Simulation summary

Calculations on ZnTe (P63mc) with DFT-PBEsol yield a V/N of 28.0 Å3/atom. Experimentally, ZnTe (F-43m) has a volume of 28.22 Å³/atom (diffraction).
Calculations on TlGaSeTe (Fmmm) (+2% uniaxial strain along [100]) with PET-OMat-S (machine-learned potential) yield a total energy per atom referenced to zero strain of 2.358 meV/atom and a longitudinal stress in uniaxial tension (+) or compression (−) of 1.231 GPa.
Calculations on ordered MnS$_{0.5}$Se$_{0.5}$ (P$\bar{6}$m2) (-1% uniaxial strain along [1-100]) with SevenNet-l3i5 (machine-learned potential) (remark: doubtful: it relaxed to a cell whose proportions differ from the given one's by over 8%) yield a total energy per atom referenced to zero strain of 0.541 meV/atom and a longitudinal stress in uniaxial tension (+) or compression (−) of -0.967 GPa.
With DFT-PBEsol, we obtain for stannite CoCu$_{2}$SiS$_{4}$ (+1.6% biaxial strain in the (001) plane, other dimensions held) (remark: doubtful) an average in-plane normal stress (+ tensile, − compressive) of 3.027 GPa.